{"formula": "Cl6PbRb2", "sg": "P-3m1, No. 164", "xc": "r2SCAN+rVV10", "calculated lowest direct bandgap [eV]": 1.478}
{"formula": "Cs3Au2Br", "sg": "Immm", "case": "at 4 GPa", "xc": "r2SCANh", "calculated lowest direct bandgap [eV]": 2.245}
{"formula": "LaTaO4", "sg": "C2/m", "xc": "DFT (PBEsol)", "calculated lowest direct bandgap [eV]": 4.190}
{"formula": "H4La4S2SeTe", "sg": "C2/m, No. 12", "case": "(010) in-plane biaxial strain of +1.5%", "xc": "MGGAC", "calculated lowest direct bandgap [eV]": 2.572}
{"formula": "ordered Mg0.25Cd0.75S0.5Te0.5", "sg": "Cm, No. 8", "xc": "hybrid DFT (HSE06)", "calculated lowest direct bandgap [eV]": 1.722}
{"formula": "Cd3SnTe4", "sg": "I-42m, No. 121", "xc": "hybrid DFT (HSE06)", "calculated lowest direct bandgap [eV]": 2.031}
{"formula": "Ca4NPTe", "sg": "Cmcm, No. 63", "case": "cell parameters taken from Ca4NAsTe", "xc": "DFT (LDA)", "calculated lowest direct bandgap [eV]": 0.866}
{"formula": "RuSbS", "sg": "P21/c", "xc": "hybrid DFT (HSE06)", "calculated lowest direct bandgap [eV]": 1.726}
{"formula": "F6IRb", "sg": "R-3m, No. 166", "xc": "r2SCAN0", "calculated lowest direct bandgap [eV]": 6.253}
{"formula": "LaO6Sr2Ta", "sg": "C2/m, No. 12", "case": "cell parameters taken from Ba2LaTaO6", "xc": "HSE12", "calculated lowest direct bandgap [eV]": 5.703}
{"formula": "β-BeO", "case": "(110) in-plane biaxial strain of +2%", "xc": "CAM-B3LYP", "calculated lowest direct bandgap [eV]": 12.23, "expt.": "unstrained BeO (P63mc): band gap = 10.6 eV"}
{"formula": "LiRhSe2", "sg": "P-3m1", "xc": "DFT (PBEsol)", "calculated lowest direct bandgap [eV]": 0.532}
{"formula": "Bi2O6Sr", "sg": "P-31m, No. 162", "case": "P = 3 GPa", "xc": "DFT (LDA)", "calculated lowest direct bandgap [eV]": 1.611}
{"formula": "sphalerite TeZn", "case": "+2.25% (111) biaxial strain, out-of-plane dimension fixed", "xc": "DSH", "calculated lowest direct bandgap [eV]": 2.124, "expt.": "unstrained TeZn (F-43m): band gap = 2.39 eV (2 K)"}
{"formula": "MgSc2Se2Te2", "sg": "P1, No. 1", "case": "cell parameters taken from MgGa2Se2Te2", "xc": "DFT (LDA)", "calculated lowest direct bandgap [eV]": 1.649}
{"formula": "PbZn3Se2Te2", "sg": "Cm", "xc": "hybrid DFT (HSE06)", "calculated lowest direct bandgap [eV]": 1.977}
{"formula": "AlLaO3", "sg": "Imma, No. 74", "xc": "vdW-DF-cx", "calculated lowest direct bandgap [eV]": 3.838, "expt.": "AlLaO3 (perovskite, R-3c): band gap = 5.6 eV"}
{"formula": "AlP", "sg": "P42/mnm, No. 136", "xc": "DFT (r2SCAN)", "calculated lowest direct bandgap [eV]": 2.212, "expt.": "AlP (F-43m): smallest direct gap = 3.62 eV"}
{"formula": "Ga2HgSe2", "sg": "R-3m, No. 166", "xc": "hybrid DFT (HSE06)", "remark": "doubtful: it relaxed to a cell whose proportions differ from the given one's by over 8%", "calculated lowest direct bandgap [eV]": 2.248}
{"formula": "1T-GeI2", "case": "(0001) in-plane biaxial strain of +1.5%", "xc": "hybrid DFT (HSE06)", "calculated lowest direct bandgap [eV]": 2.606, "expt.": "unstrained GeI2 (P-3m1): band gap = 2.59 eV (optical measurement)"}
{"formula": "ordered Rb0.5Li0.5TlBr0.5Cl1.5", "sg": "Pm, No. 6", "xc": "hybrid DFT (HSE06)", "calculated lowest direct bandgap [eV]": 4.374}
{"formula": "HfMg3N6Ti2", "sg": "C2/m, No. 12", "xc": "DFT (r2SCAN)", "calculated lowest direct bandgap [eV]": 1.658}
{"formula": "Bi3GaSe6", "sg": "R3m, No. 160", "case": "cell parameters taken from Bi3InSe6", "xc": "r2SCAN+D3(BJ)+SOC", "calculated lowest direct bandgap [eV]": 0.153}
{"formula": "ordered ZnS0.25Se0.75", "sg": "P3m1, No. 156", "xc": "hybrid DFT (HSE06)", "calculated lowest direct bandgap [eV]": 2.448}
{"formula": "ClSSb", "sg": "C2/m, No. 12", "xc": "GW (G0W0@r2SCAN)", "calculated lowest direct bandgap [eV]": 2.678}
{"formula": "Mg2PN3", "sg": "Cmc21", "xc": "hybrid DFT (HSE06)", "calculated lowest direct bandgap [eV]": 5.868}
{"formula": "ordered In0.25Ga0.75P0.5Sb0.5", "sg": "P-4m2, No. 115", "case": "-3% (001) biaxial strain, out-of-plane dimension fixed", "xc": "DFT (PBEsol)", "calculated lowest direct bandgap [eV]": 0.197}
{"formula": "ordered SrTa0.5Nb0.5F7", "sg": "Pm, No. 6", "case": "+1.5% (001) biaxial strain, out-of-plane dimension fixed", "xc": "r2SCANh", "calculated lowest direct bandgap [eV]": 6.540}
{"formula": "MgZn4Se2Te3", "sg": "R3m", "xc": "MS2", "calculated lowest direct bandgap [eV]": 0.954}
{"formula": "ScInN2", "sg": "R-3m", "case": "+0.75% biaxial strain in the (0001) plane", "xc": "WC", "calculated lowest direct bandgap [eV]": 1.527}
{"formula": "BeCdS4Zn2", "sg": "R3m, No. 160", "xc": "hybrid DFT (HSE06)", "calculated lowest direct bandgap [eV]": 2.918, "hole effective mass (harmonic mean over directions) [mₑ]": 0.572}
{"formula": "spinel N4Si3", "xc": "hybrid DFT (HSE06)", "calculated lowest direct bandgap [eV]": 4.827, "expt.": "band gap = 4.8 eV (cubic spinel, powder, soft X-ray absorption and emission spectroscopy)"}